- Co-Ni-Al compound Co2Ni5Al7 in P2/m, monoclinic, (010) biaxial strain, ε = +1.2%: MEAM (force field) E_strain 2.409 meV atom⁻¹, avg. in-plane stress (+ = tension) 2.619 GPa
- MnFeC2O6 in R-3, rhombohedral, +3% equibiaxial strain in (0001), other strain components zero: DFT-PBE highest spin moment of any atom 4.275 μB, avg. in-plane stress (+ = tension) 7.188 GPa
- CoNiTi2O6 in R3, +3.6% uniaxial strain along [0001]: DFT-PBEsol (remark: not the ground state) total magnetic moment per atom 0.5 μB/atom
- Fe-Co-Pd compound Fe4Co3Pd in Im-3m, cubic, using the Fe4Co3Ni cell parameters: DFT-PBEsol bulk modulus B 274 GPa
- niobium tin sulfide NbSnS4 in P-6m2, hexagonal: DFT (LDA) mean atomic volume 19 Å³/atom
- alpha-germanium monotelluride, (0001) biaxial strain, ε = -1.6%: DFT-PBEsol perpendicular strain ε⊥ along the (0001) normal 1.508 %
- HfSi2O6 in C222, orthorhombic: DFT-PBE electron effective mass 0.58 m_0
- In3SbSeTe5 in Cm, on the lattice of Bi3SbSeTe5: DFT-PBE (remark: doubtful: a control may not isolate what it is meant to, or may not be quite as described) calculated lowest direct bandgap 0.405 eV
- tantalum titanium silicide Ta2TiSi6 in C222, orthorhombic: LAK (remark: doubtful: it includes the strain energy of another functional's geometry) heat of formation -0.4 eV/atom
- hafnium vanadium oxide HfVO4 in P21, monoclinic: DFT (r2SCAN) (remark: doubtful: it includes the strain energy of another functional's geometry) heat of formation -3.2 eV/atom
- L12 Cu3Au in Pm-3m: PET-OMAD-S (machine-learned potential) mean atomic volume 13 Å³/atom [experimental value: volume = 13.08 Å³/atom (diffraction)]
- Ni3Ag3Sn2 in P-4m2, -3% biaxial strain in the (110) plane: DFT-PBE mean atomic volume 16 Å³/atom
- barium calcium titanium oxide BaCaTi2O6 in Amm2, orthorhombic, (001) biaxial strain, ε = -1.5%: DFT (LDA) electron effective mass 0.63 m_0
- Ni-Zn-Sn compound Ni3Zn3Sn2 in Pmm2, orthorhombic: DFT-PBE longest Ni–X distance (X = first-shell neighbor) 3.237 Å
- cubic ETO, under 3 GPa: DFT-PBEsol total magnetic moment per atom 1.4 μB/atom [experimental value: EuTiO3 (I4/mcm) at ambient pressure: saturation moment per atom = 1.386 μB (powder, in a saturating field, 1.3 K, saturation magnetisation above 1.4 T)]
- GeSi7C7Sn in P3m1, trigonal, +0.5% [0001] uniaxial strain: DFT-PBEsol mean atomic volume 12 Å³/atom
- GeYSbTe4, 2D form: DFT-PBE (remark: doubtful) electron affinity (EA) 3.6 eV
- CaTiO2Te in P4/mmm, tetragonal: DFT (LDA) heat of formation -2.1 eV/atom
- yttrium iron aluminum oxide Y2FeAlO6 in Fm-3m, cubic: PBE+U total magnetic moment per atom 0.5 μB/atom
- zinc mercury telluride Zn2HgTe3 in I-4m2, tetragonal, using the Cd2HgTe3 cell parameters: revPBE calculated band gap Eg 0.1 eV
- fluorite-type ruthenium(IV) oxide: DFT-PBE (remark: doubtful: it includes the strain energy of another functional's geometry) heat of formation -0.8 eV/atom [experimental value: RuO2 (P42/mnm): formation enthalpy = -72.8 kcal/mol, or -1.05 eV/atom (298 K)]
- VTiCN in R3m, -1% uniaxial strain along [1-100]: GFN1-xTB (tight binding) mean atomic volume 9 Å³/atom
- beta-PdZn in P4/mmm, tetragonal, +0.8% [001] uniaxial strain: DFT-PBEsol average DOS within approximately ±0.2 eV of the Fermi level 0.210 states/eV per atom, average vF 11.55 10⁵ m/s, E_strain 0.128 meV atom⁻¹, uniaxial stress σ (positive in tension) 0.593 GPa
- Mo-Fe-Sn compound Mo3Fe3Sn2 in Amm2, orthorhombic: DFT-PBEsol heat of formation 0.1 eV/atom
- W2S3Se in P3m1, trigonal: rev-vdW-DF2 mean atomic volume 19 Å³/atom
- cesium lithium indium bromide Cs2LiInBr6 in P4/mmm, tetragonal: DFT-PBEsol electron effective mass 0.39 m_0
- hafnium titanium vanadium nitride HfTi2V2N5 in Immm, orthorhombic: DFT (r2SCAN) average DOS within approximately ±0.2 eV of the Fermi level 0.631 states/eV per atom
- Ge2Si in Imm2, orthorhombic, under 4 GPa: GFN1-xTB (tight binding) mean atomic volume 22 Å³/atom
- indium gallium telluride InGa3Te4 in P3m1, trigonal: PET-OMAD-S (machine-learned potential) (remark: doubtful: it includes the strain energy of another functional's geometry) heat of formation -0.3 eV/atom
- Ni-Fe compound NiFe in Pmmm, orthorhombic: DFT-PBEsol average DOS within approximately ±0.4 eV of the Fermi level 0.797 states/eV per atom, DOS spin polarization near EF -25.19 %, highest spin moment of any atom 2.541 μB, relative energy E_rel (reference: Pmmn ordering) -53.63 meV atom⁻¹ [experimental value: Fe0.5Ni0.5 (alloy, Fm-3m): ordered moment = 2.6 μB (for Fe, neutron diffraction and magnetometry)]
- 2H-zinc sulphide, +1.5% equibiaxial strain in (10-10), other strain components zero: DFT-PBEsol softest optical mode frequency at q = 0 (negative if unstable) 71.39 1/cm, mean clamped-ion dielectric constant 6.008, direction-averaged n(0) 2.451 [experimental value: unstrained ZnS (phase not stated): electronic permittivity = 5.13 (single crystal, square of refractive index extrapolated to long wavelength, prism refraction), refractive index = 2.3 (approximate)]
- vacancy-ordered double perovskite cesium chloroplatinate: DFT-PBE mean atomic volume 33 Å³/atom [experimental value: volume = 29.41 Å³/atom (diffraction)]